Compound	Symmetry	Case	Functional	Computed direct band gap [eV]	experiment
Rb₂NaAsBr₂Cl₄	I4/mmm, no. 139	-	DFT-PBEsol	2.996	-
Ca₃ZnO₄	Cmmm, no. 65	-2.4% axial strain along [001] at fixed cross-section	DFT-PBEsol	3.171	-
InC₃O₆H₃	R3m, no. 160	-	DFT-PBEsol	3.187	-
Kr	P6₃/mmc, no. 194	-	LDA+SOC	6.564	Kr (solid, Fm-3m): band gap 11.7 eV (from Wannier series limit, n=2 and 3 lines, optical exciton series)
KZnSb	P-6m2	-	QSGW	1.730	-
MgGeN₂	R-3m, no. 166	(10-10)-plane biaxial strain: -3%	DFT-HSE06	4.634	MgGeN2 (Pna21): band gap 4.28 eV (film, optical transmittance)
Sr₃AsP	Pmmn, no. 59	-	evGW@r²SCAN	1.414	-
Al4CN2O	I-42m	at 9 GPa	PBEsol+D3(BJ)	2.447	-
ordered AlP₀.₂₅As₀.₇₅	R3m, no. 160	(0001)-plane biaxial strain: +1%	mBJ	2.688	-
CaMgBiI	R-3m	-	GW (G₀W₀@HSE06)	2.676	-
YNbO₄	F-43m, no. 216	-	vdW-DF3-opt1	4.619	YNbO4 (C2/c): band gap 4.1 eV (powder, absorption edge and luminescence excitation)
MgLaNO	Pmc21	-	DFT-HSE06	2.189	-